Computed values

HfMg$_6$O$_8$ (space group Fm$\bar{3}$m, No. 225) by DFT-r2SCAN → computed smallest direct gap 5.344 eV
BiTaBaO$_6$ (space group P312, No. 149) by DFT-r2SCAN → computed smallest direct gap 2.001 eV
scandium orthoniobate (space group C2/m, No. 12) by HSEsol → computed smallest direct gap 5.242 eV [experiment: ScNbO4 (monoclinic wolframite-type, P2/c): band gap = 4.8 eV (powder, UV-vis diffuse reflectance)]
YAsO$_3$ (space group R3m, No. 160), on the lattice of InAsO3 by DFT-r2SCAN → computed smallest direct gap 4.885 eV